Computed values

Task: estimate the EAM (force field) result for TaMo2 [I4/mmm].
Answer: volume 16.3 Å3/atom

Q: What does AM05 give for vacancy-ordered double perovskite Cs2SnCl6?
A: The volume is 33.8 Å3/atom.
When it is measured, the volume is 30.77 Å³/atom (diffraction).

Task: estimate the PBE+U result for CuLaO2 [C2/m].
Answer: volume 18.5 Å3/atom
Measurements on CuLaO2 (R-3m) find a volume of 18.10 Å³/atom (diffraction).

Q: What does DFT (PBEsol) give for rock-salt MgO ((111) in-plane biaxial strain of -1.2%)?
A: The volume is 9.2 Å3/atom.
In the lab, unstrained MgO (Fm-3m) shows a volume of 9.33 Å³/atom (diffraction).